1. r-BN (space group R3m), wavelength: 1550: crystal optics for second-harmonic generation (r²SCAN's bands, shifted to HSE06's gap) birefringence Δn at 1550 nm 0.450, shortest wavelength generated by phase-matched frequency doubling 228 nm; vs expt.: BN (hexagonal layered (hBN), P63/mmc): size of the birefringence = 0.9 (single crystal, at 250 nm, optically negative, imaging spectroscopic ellipsometry)
2. HgSrCl4 (space group I-42m), wavelength: 1550: crystal optics for second-harmonic generation (r²SCAN+rVV10's bands, shifted to HSE06's gap) birefringence Δn at 1550 nm 0.012, shortest wavelength generated by phase-matched frequency doubling 972 nm